Q: What does r²SCAN give for tetragonal GdBi₂O₄Cl [No. 123]?
A: The shear modulus μ is 38.3 GPa and the tensile modulus is 98 GPa.

Q: What does r²SCAN give for cubic Ta₂VRe intermetallic [No. 225]?
A: The shear modulus μ is 95.9 GPa and the tensile modulus is 250 GPa.

Q: What does r²SCAN give for orthorhombic YCrB₄ (yttrium chromium boride) [No. 65] (no spin)?
A: The V/N is 9.7 A^3/atom.
In the lab, YCrB4 (Pbam) shows a volume of 9.87 Å³/atom (diffraction).

Q: What does r2SCAN+U give for orthorhombic Lu₃Ni₂TaO₉ (lutetium nickel tantalum oxide) [No. 19]?
A: The ΔH_f is -3.06 eV/atom.

Task: estimate the r²SCAN result for orthorhombic HfVSi (hafnium vanadium silicide) [No. 62].
Answer: ΔH_f -0.76 eV/atom

Task: estimate the r2SCAN+rVV10 result for vacancy-ordered double perovskite Cs2PdBr6 [Fm-3m].
Answer: V/N 32.7 A^3/atom

Task: estimate the HSE result for monoclinic SrI₂ (strontium iodide) [No. 14].
Answer: computed minimum direct band gap 4.87 eV

Task: estimate the GGA-PBE result for BeB5P3 [P3m1].
Answer: ΔH_f -0.23 eV/atom

Task: estimate the r²SCAN result for hexagonal Li₁₅Sn₂Si (lithium tin silicide) [No. 191].
Answer: largest atomic magnetic moment 0.11 μB, saturation magnetization 0.10 T, absolute value of the spin polarization at E_F 6 % and energetic preference for ferromagnetism over the lowest-lying alternative ordering 11 meV per magnetic atom

Q: What does PBEsol, harmonic give for rhombohedral LiNdSe₂ (lithium neodymium selenide) [No. 166] (element: Li)?
A: The lowest Γ-point optical phonon frequency (PBEsol, negative if imaginary) is 114 cm-1, the GGA-PBEsol frequency of the top Gamma-point phonon excluding the LO shift is 244 cm-1, the lowest cell-doubling zone-boundary phonon frequency from PBEsol (imaginary frequencies given as negative) is 32 cm-1, the PBEsol minimum phonon frequency ω_min (negative if imaginary, otherwise set to 0) is 0 cm-1, the upper edge of the PBEsol phonon spectrum is 296 cm-1 and the ⟨ω_ph⟩ from PBEsol is 136 cm-1.

Q: What does r²SCAN give for chalcopyrite CuInS₂ [No. 122]?
A: The ΔH_f is -0.65 eV/atom.
As measured, it has a formation enthalpy of -221.7 kJ/mol, or -0.5744 eV/atom.

Task: estimate the r²SCAN result for MgS2 [Pnnm].
Answer: magnetization M 0.00 μ_B/atom

Q: What does r2SCANh give for NaLaVO4 [P4/nmm]?
A: The computed bandgap energy is 2.12 eV.

Q: What does GGA-PBE give for monoclinic AgAsS₂ [No. 7]?
A: The V/N is 21.5 A^3/atom.
Experiment gives AgAsS2 (R-3) a volume of 21.44 Å³/atom (diffraction).

Task: estimate the r²SCAN result for CaRh2As2 [P3221].
Answer: computed bandgap energy 0.00 eV

Q: What does r²SCAN give for triclinic TiW₃O₈ (titanium tungsten oxide) [No. 1]?
A: The V/N is 11.0 A^3/atom.

Q: What does r²SCAN give for tetragonal SrLaFeO₄ (strontium lanthanum iron oxide) [No. 107]?
A: The V/N is 13.5 A^3/atom.

Task: estimate the HSE result for BaSr2Ta2O8 [R-3m].
Answer: ΔH_f -3.04 eV/atom

Q: What does HSE give for LaI2Br [P-1]?
A: The computed bandgap energy is 3.52 eV.

Task: estimate the r²SCAN result for orthorhombic TaVCr intermetallic [No. 74].
Answer: mass per unit volume 11.00 g cm⁻³, decomposition energy ΔE_d (compound minus competing phases) -10 meV per atom, cohesive energy E_c 5.47 eV/atom and density of states at the Fermi energy 0.44 per eV per atom

Q: What does PBEsol, harmonic give for KSn2I5 [I4/mcm] (element: K)?
A: The lowest Γ-point optical phonon frequency (PBEsol, negative if imaginary) is 7 cm-1, the GGA-PBEsol frequency of the top Gamma-point phonon excluding the LO shift is 131 cm-1, the lowest cell-doubling zone-boundary phonon frequency from PBEsol (imaginary frequencies given as negative) is -19 cm-1, the PBEsol minimum phonon frequency ω_min (negative if imaginary, otherwise set to 0) is -19 cm-1 and the upper edge of the PBEsol phonon spectrum is 140 cm-1.

Task: estimate the r²SCAN result for monoclinic Sr₃Ge₄O₅Se₆ [No. 8].
Answer: V/N 24.6 A^3/atom

Q: What does r²SCAN give for orthorhombic K₂MnSe₂ (potassium manganese selenide) [No. 72]?
A: The mass per unit volume is 3.22 g cm⁻³, the decomposition energy ΔE_d (compound minus competing phases) is -39 meV per atom and the cohesive energy E_c is 3.30 eV/atom.

Task: estimate the GGA-PBEsol result for tetragonal Li₁₃Sb₃Te₂ [No. 139].
Answer: V/N 18.9 A^3/atom

Task: estimate the r2SCAN+U result for orthorhombic VBr₂ (vanadium bromide) [No. 58].
Answer: V/N 25.6 A^3/atom

Task: estimate the r2SCAN+U fit to orders, mean field result for orthorhombic Ba₆FeO₇ (barium iron oxide) [No. 71] (transition: Néel).
Answer: molecular-field Néel point (fit to ordered spin states) 300 K

Task: estimate the r²SCAN result for Tl2HgGeS4 [Pmn21].
Answer: V/N 29.2 A^3/atom

Task: estimate the r2SCAN+rVV10 result for monoclinic Sr(HSO₄)₂·H₂O [No. 5].
Answer: ΔH_f -1.66 eV/atom

Task: estimate the HSE result for tetragonal Zn₃BeS₄ (zinc beryllium sulfide) [No. 121].
Answer: computed minimum direct band gap 4.06 eV

Task: estimate the r²SCAN result for hexagonal Hf₂ZrO₆ (hafnium zirconium oxide) [No. 189].
Answer: mass per unit volume 10.19 g cm⁻³, decomposition energy ΔE_d (compound minus competing phases) 147 meV per atom and cohesive energy E_c 7.57 eV/atom

Task: estimate the HSEsol result for tetragonal CsCd₄P₃ (cesium cadmium phosphide) [No. 123].
Answer: computed minimum direct band gap 1.10 eV and mass per unit volume 5.53 g cm⁻³

Q: What does r²SCAN give for Co2B [P6222]?
A: The ΔH_f is -0.18 eV/atom.